Simulation summary

- tetragonal CdPbF4 [#123], at a pressure of 15 GPa: PBEsol cell volume per atom 13 Å³ per atom
- rhombohedral BAl6N6Sb [#160]: PBEsol cell volume per atom 12 Å³ per atom
- tetragonal PtVTi2N [#123], biaxial ε∥ = -1%, (110) plane: PET-OMAD-S (machine-learned potential) cell volume per atom 13 Å³ per atom
- Xe [Fm-3m]: HSE06+D3 cell volume per atom 72 Å³ per atom
- Ca3TiN3 [Cmcm]: PBEsol cell volume per atom 16 Å³ per atom
- triclinic PdCoPt6Fe8 [#2], at a pressure of 5 GPa: r²SCAN cell volume per atom 13 Å³ per atom
- BAl3P3As [P3m1]: r2SCAN+D3(BJ) cell volume per atom 19 Å³ per atom
- monoclinic NbSCl2 [#5]: HSE06+D3 cell volume per atom 24 Å³ per atom
- monoclinic NbTa2S4 [#6]: optPBE-vdW cell volume per atom 20 Å³ per atom
- K2TaBr6 [Fm-3m], +0.75% biaxial strain in the (001) plane: r²SCAN cell volume per atom 32 Å³ per atom
- rhombohedral Cu4Pt3 [#160], biaxial ε∥ = +1.5%, (10-10) plane: PBEsol cell volume per atom 13 Å³ per atom
- monoclinic Cu10Ag4PtNi [#6], uniaxially strained by -3% along [001]: r²SCAN cell volume per atom 13 Å³ per atom
- orthorhombic USSe [#62], uniaxially strained by +0.5% along [100]: HSE06 cell volume per atom 22 Å³ per atom
- rhombohedral ZnSrGe2O6 [#148]: r²SCAN cell volume per atom 13 Å³ per atom
- rhombohedral MoTi3Si4C8 [#160], at a pressure of 1.5 GPa: PBEsol cell volume per atom 11 Å³ per atom
- Co3Ge [Fm-3m]: LDA cell volume per atom 11 Å³ per atom
- CaFeOS [Cmc21]: MACE-MPA-0 (machine-learned potential) cell volume per atom 19 Å³ per atom; vs experiment: CaFeOS (P63mc): volume = 17.29 Å³/atom (293 K, diffraction)
- trigonal InGeP [#156], biaxial ε∥ = +1.5%, (0001) plane: PBEsol+D3(BJ) cell volume per atom 24 Å³ per atom
- monoclinic Mo3Ba2O8 [#12]: r²SCAN cell volume per atom 16 Å³ per atom
- monoclinic TaLaN2O [#14]: MACE-MPA-0 (machine-learned potential) cell volume per atom 13 Å³ per atom
- rhombohedral MgZn2La4 [#166]: SG4 cell volume per atom 28 Å³ per atom
- orthorhombic Pb4BaTe5 [#71]: r²SCAN cell volume per atom 37 Å³ per atom
- moganite (SiO2) [C2/c], +1.6% biaxial strain in the (010) plane: non-SCC DFTB (tight binding) cell volume per atom 13 Å³ per atom; vs experiment: unstrained SiO2 (C2/c): volume = 12.67 Å³/atom (298 K, diffraction)
- hexagonal Ru3Re [#194]: HSE06 cell volume per atom 14 Å³ per atom